Simulation summary

Compound, Space group, Theory, Result, measured
hexagonal zinc telluride, P63mc, hybrid DFT (HSE06), computed minimum direct band gap 2.192 eV, "ZnTe (P63mc): band gap 2.3 eV (nanostructure, micro-photoluminescence of single nanowires at room temperature)"
TiIrMgAl, F-43m, DFT (r2SCAN), computed band gap 1.11 eV, -